Calculated properties

## Sr2BiNbO6 (space group P4/mmm)
MACE-MPA-0 (machine-learned potential) results
formation energy: -2.45 eV/atom

## hexagonal tantalum heminitride (space group P-31m)
PW91 results
remark: doubtful: it includes the strain energy of another functional's geometry
formation energy: -0.92 eV/atom
measured: formation enthalpy = -270.7 kJ/mol (298.15 K, combustion bomb calorimetry)